Pt2Ti2GeSi [R3m, no. 160], (11-20) in-plane biaxial strain of +2%, no out-of-plane cell relaxation by PW91 → calculated band gap 0.77 eV
cubic TiPbO3 [Pm-3m, no. 221] by SCAN → volume 12.2 A^3/atom [experimental value: TiPbO3 (P4mm): volume 12.67 Å³/atom (158 K, diffraction)]
NiCoRu2Si8 [Cm, no. 8], under uniaxial strain of +1% in the [010] direction by DFT (PBEsol) → volume 13.6 A^3/atom
6H-perovskite Ru2Ba3NaO9 by DFT (PBE) (remark: not the ground state) → maximum spin magnetic moment on a single atom 1.127 μ_B
ordered Mg0.5Zn0.5O [P3m1, no. 156], under uniaxial strain of +3.6% in the [0001] direction by DFT (PBE) → mean transverse strain ε_trans -1.007 %
SrPSe3 [P21/c, no. 14], under biaxial strain of +0.75% in the (001) plane by HSE06@PBE → calculated band gap 3.04 eV
CdSnO3 [R32], +3% biaxial strain in the (0001) plane, other dimensions held by DFT (PBEsol) → calculated direct gap Eg,dir 0.455 eV [experimental value: unstrained CdSnO3 (Pnma): optical gap 3.0 eV (at an unstated temperature)]
AuPdMn2 [Fm-3m, no. 225] by PET-OMat-S (machine-learned potential) (remark: not the ground state) → enthalpy of formation -0.11 eV/atom
ordered Hf0.5Zr0.5Se2 [P-4m2, no. 115] by GW (G0W0 from PBE) → calculated band gap 0.75 eV
AlIn2Sb3 [Imm2, no. 44] by DFT (PBEsol) → volume 32.7 A^3/atom
Pd2SnSi [Pmn21] by rev-vdW-DF2 → volume 17.7 A^3/atom
WGeSi [Cm, no. 8], under uniaxial strain of +2% in the [010] direction by DFT (PBEsol) → average DOS within approximately ±0.2 eV of the Fermi level 0.156 states/eV per atom, total energy per atom referenced to zero strain 7.116 meV atom⁻¹, applied uniaxial stress (σ > 0 for tension) 8.027 GPa
Y3ScO6 [R3, no. 146], constrained to the ScIn3O6 lattice by DFT (PBEsol) → mean nearest-neighbor separation 2.096 angstrom, Y-site bond length averaged over the 6 nearest neighbours 2.219 angstrom
SnMg2SiP4 [I-4, no. 82] by PBE0 → calculated band gap 3.01 eV
Pb2HfTiO6 [P4mm] by r2SCAN+rVV10 → lowest ω_opt(Γ) (< 0 if imaginary) 40.49 cm^-1
ZnNiPCl [I-4m2], at 1.5 GPa by DFT (PBE) → average DOS within approximately ±0.2 eV of the Fermi level 0.559 states/eV per atom
Sn4C3Ge [R3m] by DFT-LDA → volume 17.6 A^3/atom
NbSr2LaO6 [P4/mmm, no. 123] by SevenNet-0 (machine-learned potential) → enthalpy of formation -2.73 eV/atom
Si5Ge3Sn2 [R3m] by DFT-LDA → lowest ω_opt(Γ) (< 0 if imaginary) 35.72 cm^-1
MoSSe, sheet by DFT (PBEsol) (remark: doubtful) → conduction band minimum below the vacuum level 3.61 eV
Ge3N2O3 [Cmc21] by DFT (PBEsol) → calculated band gap 1.45 eV
VOS [Pmn21, no. 31], constrained to the TaOS lattice by DFT (PBEsol) → average DOS within approximately ±0.2 eV of the Fermi level 0.370 states/eV per atom, electron spin polarization in an energy window around EF 80.56 %
post-perovskite IrCaO3 by DFT (r2SCAN) → electron spin polarization in an energy window around EF -64.62 %
HfZrPb2O6 [P4/mmm, no. 123] by DFT (PBE) → calculated direct gap Eg,dir 2.466 eV
ZnSnO3 [P2/c], -3% biaxial strain in the (001) plane, other dimensions held by DFT (PBE) (remark: without LO-TO splitting) → ω_max(Γ) 682 cm^-1
Sr2HfSnO6 [I4/m], -1% biaxial strain in the (001) plane by SevenNet-0 (machine-learned potential) → total energy per atom referenced to zero strain 2.227 meV atom⁻¹, ⟨σ∥⟩ (tension positive) -2.607 GPa
Cu2CeSiGe [I4mm, no. 107], (100) in-plane biaxial strain of +1.6%, no out-of-plane cell relaxation by DFT (PBEsol) → mean nearest-neighbor separation 2.542 angstrom, minimum first-shell coordination distance d_min of Cu 2.370 angstrom, first-shell Cu bond distance (max.) 2.464 angstrom
B2 AgMg by DFT (PBEsol) → volume 17.7 A^3/atom [experimental value: volume 16.85 Å³/atom (diffraction)]
AlGaInAs3 [Imm2, no. 44] by DFT (PBE) → volume 25.7 A^3/atom
Ga2Sr [P6/mmm, no. 191], under uniaxial strain of -4.5% in the [1-100] direction by optB88-vdW (remark: without LO-TO splitting) → ω_max(Γ) 243 cm^-1
Al3Pd2CoTb3 [Imm2, no. 44] by DFT (PBE) → volume 19.8 A^3/atom
VHfO4 [I-4m2, no. 119] by DFT (PBEsol) → calculated band gap 0.00 eV